Simulation summary

tetragonal Hg3SnSe4 (I-42m, no. 121), +2% uniaxial strain along [100]
functional: DFT-PBEsol
remark: doubtful: the gap is so narrow that the bands may be crossed or inverted
theoretical band gap: 0.02 eV

L12 triiron aluminide (Pm-3m, no. 221)
functional: DFT-PBEsol
average volume per atom: 11.7 Å^3/atom

B1 yttrium monoselenide
functional: BLYP
elastic stiffness coefficient c44: 12.44 GPa
Poisson's ratio from the Hill-averaged bulk and shear moduli: 0.330
longitudinal acoustic velocity (polycrystalline average): 4.380 km/s
polycrystalline transverse sound velocity: 2.209 km/s
elastic Debye temperature θD: 251.1 K

orthorhombic AlCuNi (Imma, no. 74), at 4.5 GPa
functional: r²SCAN-L
density of states within about 0.2 eV of the Fermi energy: 0.500 states/eV per atom

monoclinic zinc pyrophosphate (P2_1/c, no. 14)
functional: DFT (r2SCAN)
average volume per atom: 10.8 Å^3/atom
observed: Zn2P2O7 (C2/c): volume = 11.02 Å³/atom (350 K, diffraction)

orthorhombic NiBa4 (Fdd2, no. 43), +2% biaxial strain in the (001) plane
functional: WC
theoretical band gap: 0.00 eV

cubic VSrF6 (Fm-3m, no. 225)
functional: DFT (LDA)
density of states within about 0.2 eV of the Fermi energy: 0.980 states/eV per atom
near-EF spin polarization: 100 %
maximum local spin moment: 0.755 μ_B

Co2Al2Sn (P-3m1), on the lattice of Co2Al2Ge
functional: DFT (r2SCAN)
mean nearest-neighbour distance: 2.365 Å
average Sn-site bond length (6 nearest neighbors): 2.403 Å

tetragonal SnScO (P4/nmm, no. 129)
functional: hybrid DFT (HSE06)
remark: doubtful: it includes the strain energy of another functional's geometry
formation enthalpy: -2.15 eV atom⁻¹

trigonal Sn2NiAuCu (P3m1, no. 156)
functional: hybrid DFT (HSE06)
elastic stiffness coefficient c33: 209.7 GPa
elastic stiffness coefficient c44: 35.78 GPa
Poisson's ratio from the Hill-averaged bulk and shear moduli: 0.338
longitudinal acoustic velocity (polycrystalline average): 3.938 km/s
polycrystalline transverse sound velocity: 1.950 km/s
elastic Debye temperature θD: 250.4 K

Pt2AuSn4 (R-3m), +1% biaxial strain in the (0001) plane
functional: r²SCAN-L
density of states within about 0.2 eV of the Fermi energy: 0.335 states/eV per atom

Lu5TiZn6 (Immm), on the lattice of Y5TiZn6
functional: DFT-PBEsol
B0: 60 GPa

SrHgAs (P-6m2)
functional: revTPSS
formation enthalpy: -0.62 eV atom⁻¹

rhombohedral Al7P2AsSb4 (R3m, no. 160)
functional: MS1
remark: doubtful: it includes the strain energy of another functional's geometry
formation enthalpy: -0.37 eV atom⁻¹

Ba2CuInO3S (P4/nmm), +4.5% shear strain between [110] and [001]
functional: MN15
remark: doubtful: the cells may differ in a second way, such as a distortion that only some of them made, so their differences needn't come from the stated change
theoretical band gap: 3.37 eV

monoclinic C5H14ClN3 (P2_1/c, no. 14), at 8 GPa
functional: rVV10
average volume per atom: 6.6 Å^3/atom
observed: C5H14ClN3 (P21/c) at ambient pressure: volume = 8.91 Å³/atom (120 K, diffraction)